DFT results

We ran rVV10 on CdI2-type VI2 (remark: without LO-TO splitting) and found that its highest Γ-point phonon frequency is 189 1/cm. When Cs3RbNa2Sb2 (P3m1, No. 156) is calculated with PET-OMAD-S (machine-learned potential) (remark: without LO-TO splitting), the highest Γ-point phonon frequency is 135 1/cm. When MgAs2 (Pna21, No. 33) is calculated with r²SCAN (remark: without LO-TO splitting), the highest Γ-point phonon frequency is 315 1/cm. When Ta2ZrSi2C5 (P3m1, No. 156) is calculated with PBEsol (remark: without LO-TO splitting), the highest Γ-point phonon frequency is 747 1/cm. We ran PBEsol on CdMgSe2 (P4/mmm, No. 123) (remark: without LO-TO splitting) and found that its highest Γ-point phonon frequency is 181 1/cm. When Rb2ZrCl2I4 (C2/m, No. 12) (under biaxial strain of +1.5% in the (001) plane, other dimensions fixed) is calculated with r²SCAN (remark: without LO-TO splitting), the highest Γ-point phonon frequency is 307 1/cm. We ran PET-OMat-S (machine-learned potential) on BaSr2ZrAl2O9 (P-3m1, No. 164) (under biaxial strain of +1% in the (0001) plane, other dimensions fixed) (remark: without LO-TO splitting) and found that its highest Γ-point phonon frequency is 726 1/cm. In experiments on unstrained BaO (Fm-3m), the highest zone-centre phonon is 146 cm⁻¹ (infrared TO mode). When rocksalt BaO (Fm-3m, No. 225) ((001) plane strained biaxially by -0.5%) is calculated with PBEsol (remark: doubtful: two programs disagree under PBEsol; without LO-TO splitting), the highest Γ-point phonon frequency is 109 1/cm. When TiPdGe (F-43m) is calculated with revPBE0 (remark: without LO-TO splitting), the highest Γ-point phonon frequency is 248 1/cm. When TiNbPd4 (Pmmm, No. 47) is calculated with PET-OMAD-S (machine-learned potential) (remark: without LO-TO splitting), the highest Γ-point phonon frequency is 223 1/cm. When Ni3Ge (P63/mmc) is calculated with PET-OMat-S (machine-learned potential) (remark: without LO-TO splitting), the highest Γ-point phonon frequency is 292 1/cm. When Mg3Zn4O7 (R3m, No. 160) (under biaxial strain of +3% in the (0001) plane, other dimensions fixed) is calculated with PBEsol (remark: without LO-TO splitting), the highest Γ-point phonon frequency is 605 1/cm. When Al6N5P (P31m, No. 157) ((0001) plane strained biaxially by +1.2%) is calculated with PBEsol (remark: without LO-TO splitting), the highest Γ-point phonon frequency is 700 1/cm. When HfAuAgZn (F-43m, No. 216) (at the lattice parameters of HfAuCuZn) is calculated with PET-OMat-S (machine-learned potential) (remark: without LO-TO splitting), the highest Γ-point phonon frequency is 164 1/cm. We ran PBEsol on Cr4Pd (Fmmm) (remark: without LO-TO splitting) and found that its highest Γ-point phonon frequency is 314 1/cm. We ran r²SCAN+rVV10 on Ga2Se2Te (R-3m, No. 166) ((0001) plane strained biaxially by -0.5%) (remark: without LO-TO splitting) and found that its highest Γ-point phonon frequency is 239 1/cm. We ran PBEsol on Ba4PtP (P2/m, No. 10) ((010) plane strained biaxially by -0.5%) (remark: without LO-TO splitting) and found that its highest Γ-point phonon frequency is 211 1/cm. We ran r²SCAN on Ni3PdIn8 (Pm-3m, No. 221) (remark: without LO-TO splitting) and found that its highest Γ-point phonon frequency is 190 1/cm. We ran PBEsol on stannite Cu2MnSnS4 ((110) plane strained biaxially by +0.5%) (remark: without LO-TO splitting) and found that its highest Γ-point phonon frequency is 327 1/cm. When Mg3HgTe4 (P-43m, No. 215) (at 6 GPa) is calculated with HSE06 (remark: without LO-TO splitting), the highest Γ-point phonon frequency is 310 1/cm. When CaSiTeO6 (P-6c2, No. 188) (under uniaxial strain of +4.5% in the [0001] direction) is calculated with r²SCAN+D3(BJ)-ATM (remark: without LO-TO splitting), the highest Γ-point phonon frequency is 827 1/cm. When Pb2SiGe3 (Cm, No. 8) (at 4 GPa) is calculated with PET-OMat-S (machine-learned potential) (remark: without LO-TO splitting), the highest Γ-point phonon frequency is 381 1/cm. When RbLi2F3 (Immm, No. 71) is calculated with PET-MAD-S 1.6 (machine-learned potential) (remark: without LO-TO splitting), the highest Γ-point phonon frequency is 465 1/cm. When NiCo2Pt (P4/mmm) is calculated with r²SCAN (remark: without LO-TO splitting), the highest Γ-point phonon frequency is 253 1/cm. When SrLaCo2N2 (P-4m2, No. 115) is calculated with r²SCAN (remark: doubtful: a missing or small moment may come from starting with too little spin, or none; without LO-TO splitting), the highest Γ-point phonon frequency is 766 1/cm. We ran HSE06 on Ru2NiAl3 (Cmmm, No. 65) (remark: without LO-TO splitting) and found that its highest Γ-point phonon frequency is 409 1/cm. We ran PET-MAD-S 1.6 (machine-learned potential) on CsBa2O6At (R-3, No. 148) (at the lattice parameters of RbBa2O6At) (remark: without LO-TO splitting) and found that its highest Γ-point phonon frequency is 657 1/cm. When Sc3In2GaN6 (P3m1, No. 156) is calculated with r²SCAN (remark: without LO-TO splitting), the highest Γ-point phonon frequency is 682 1/cm. When Hg4SiGe3 (R3m, No. 160) (at the lattice parameters of Sn4SiGe3) is calculated with r²SCAN (remark: without LO-TO splitting), the highest Γ-point phonon frequency is 297 1/cm. We ran PBEsol on RhPt2Sn (P4/mmm, No. 123) (under uniaxial strain of +2.4% in the [110] direction) (remark: without LO-TO splitting) and found that its highest Γ-point phonon frequency is 202 1/cm. When SnGeN2 (I-42d, No. 122) (at the lattice parameters of ZnGeN2) is calculated with r²SCAN (remark: without LO-TO splitting), the highest Γ-point phonon frequency is 985 1/cm. We ran MACE-MPA-0+D3(BJ) (machine-learned potential) on Se4O9 (R-3, No. 148) ((0001) plane strained biaxially by -1%) (remark: without LO-TO splitting) and found that its highest Γ-point phonon frequency is 737 1/cm.